DFT results

CuNb3O8 (space group P21/c) / hybrid DFT (HSE06) / computed energy band gap 1.78 eV; vs experimental value: band gap 1.27 eV (powder, optical absorption edge)
Sc12Al11AsN24 (space group Pm), start: r²SCAN / GW (G0W0 from r²SCAN) / computed energy band gap 2.95 eV
Ca3AlAs3 (calcium aluminum arsenide) (space group Pnma) / DD-r²SCANH with spin-orbit coupling / computed energy band gap 1.53 eV
BaS2 (space group I4/mcm) / an optimally tuned hybrid with spin-orbit coupling / computed energy band gap 3.02 eV; vs experimental value: BaS2 (C2/c): band gap 2.72 eV (nanostructure, diffuse reflectance)
Sc2SiS (space group Cmcm) / hybrid DFT (HSE06) / computed energy band gap 0.00 eV
intermetallic TmMgGa (space group P-62m) / DFT (r2SCAN) (remark: 4f levels left out) / computed energy band gap 0.00 eV
Hg4CdS5 (mercury cadmium sulfide) (space group P3m1) / HSE06+D3 / computed energy band gap 0.70 eV
scheelite-type RbReO4 / r²SCAN+rVV10 / computed energy band gap 4.68 eV
Ho2CdS4 (space group Fd-3m) / hybrid DFT (HSE06) (remark: 4f levels left out) / computed energy band gap 2.07 eV
K2NiF4-type Ca2GeO4 (space group I4/mmm) / hybrid DFT (HSE06) / computed energy band gap 5.11 eV
KSbO3 (space group Fd-3m) / hybrid DFT (HSE06) / computed energy band gap 3.22 eV
HgCd2Te3 (mercury cadmium telluride) (space group Cc) / HSE06+D3 / computed energy band gap 1.13 eV
LuCuTe2 (lutetium copper telluride) (space group P3m1) / hybrid DFT (HSE06) / computed energy band gap 1.22 eV
Na2SiO3 (space group Cmc21) / hybrid DFT (HSE06) / computed energy band gap 5.69 eV
defect chalcopyrite HgGa2Te4 / DD-r²SCANH with spin-orbit coupling / computed energy band gap 1.33 eV
YInO3 (yttrium indium oxide) (space group R-3) / hybrid DFT (HSE06) / computed energy band gap 4.61 eV; vs experimental value: YInO3 (P63cm): band gap 3.8 eV (powder, diffuse reflectance edge)
MgNi7Sn8(BO3)16 (space group R-3) / r²SCAN+U / computed energy band gap 4.13 eV
BaCaGe (space group Pnma) / G0W0 with spin-orbit coupling / computed energy band gap 0.75 eV
Ag2HgSnSe3S (space group Cm) / G0W0 with spin-orbit coupling / computed energy band gap 0.34 eV
CaAl2O4 (space group P21/c) / r²SCAN+rVV10 / computed energy band gap 5.23 eV
intermetallic Pd4Au3Pb (space group Fmmm) / DFT (r2SCAN) / computed energy band gap 0.00 eV
Co16ZnSi15 (cobalt zinc silicide) (space group Fm-3m) / DFT (r2SCAN) / computed energy band gap 0.00 eV
Ba7SnAs16S32 (space group P1) / HSEsol / computed energy band gap 2.48 eV
Cd2UO5 (cadmium uranium oxide) (space group C2/c) / DD-RSH-CAM with spin-orbit coupling / computed energy band gap 5.19 eV